Simulation summary

zinc-blende GaN in F-43m, under biaxial strain of -1.2% in the (110) plane by HSE06@PBE => calculated bandgap energy 3.11 eV [experiment: unstrained GaN (F-43m): band gap = 3.28 eV]